Gd(OH)2Cl (P21/m): theory against experiment

Volume: calculated: PBE 12.7 Å³/atom; r²SCAN+rVV10 11.79 Å³/atom; r2SCAN 12.08 Å³/atom | experiment: 12.00 Å³/atom (141 K, diffraction)